Calculated properties

Task: estimate the hybrid DFT (HSE06) result for ordered Mg₀.₅Zn₀.₅Se [P3m1] (at a pressure of 1.5 GPa).
Answer: computed VBM–CBM gap 2.86 eV

Q: What does HSEsol give for BaInSi2Ge [Imm2] (on the lattice of BaInGa2Ge)?
A: The computed VBM–CBM gap is 0.00 eV.

Task: estimate the AM05 result for Ga₄NP₂Sb [P3m1] (uniaxially strained by -2% along [11̄00]).
Answer: computed VBM–CBM gap 0.00 eV

Task: estimate the HISS result for Nb₃Mo₂Ru [P4/mmm].
Answer: computed VBM–CBM gap 0.00 eV

Task: estimate the r2SCAN+D4 result for KCuCl₂ [I4̄2d] (biaxial ε_∥ = -0.75%, (001) plane).
Answer: computed VBM–CBM gap 1.90 eV

Task: estimate the PBEsol+D3(BJ) result for In3Al2P5 [Imm2].
Answer: computed VBM–CBM gap 1.34 eV
Experiment gives In3Al2P5 (alloy, P63mc) a band gap of 2.23 eV (nanostructure, 300 K, photoluminescence).

Task: estimate the hybrid DFT (HSE06) result for tetragonal silicon disulfide [I4̄2d].
Answer: computed VBM–CBM gap 4.20 eV

Q: What does HSE12 give for Sn₃S₄Se₂ [C2/m] (-4.5% uniaxial deformation along [010], cell otherwise fixed)?
A: The computed VBM–CBM gap is 1.39 eV.

Q: What does WC give for rutile GeO2 [P42/mnm] (-1.5% biaxial strain in the (110) plane)?
A: The computed VBM–CBM gap is 2.09 eV.
As measured, unstrained GeO2 (rutile, P42/mnm) has a band gap of 4.6 eV (single crystal, spectroscopic ellipsometry).

Q: What does hybrid DFT (HSE06) give for MgZn3S4 [P3m1]?
A: The computed VBM–CBM gap is 3.52 eV.
As measured, Zn0.75Mg0.25S (alloy, P63mc) has a band gap of 3.95 eV (film, 300 K, optical transmission).

Q: What does PBEsol+D3 give for Lu₂BiSbO₆ [R3] (biaxial ε_∥ = +0.5%, (0001) plane)?
A: The computed VBM–CBM gap is 2.79 eV.

Task: estimate the hybrid DFT (HSE06) result for YFe₂GeSi [I4mm].
Answer: computed VBM–CBM gap 0.00 eV

Q: What does mTASK give for SnCdS₂ [P3m1] (using the SnHgS₂ cell parameters)?
A: The computed VBM–CBM gap is 0.00 eV.

Task: estimate the hybrid DFT (HSE06) result for SnMoGe2 [Pmc21] (on the lattice of SnPbGe2).
Answer: computed VBM–CBM gap 0.00 eV

Q: What does hybrid DFT (HSE06) give for Ba₂SrIn₂As₃P [Cm]?
A: The computed VBM–CBM gap is 0.77 eV.

Q: What does GW (G0W0 from r2SCAN) give for In₂Ga₄PAs₅ [Pmm2] (uniaxially strained by -1.2% along [001])?
A: The computed VBM–CBM gap is 1.15 eV.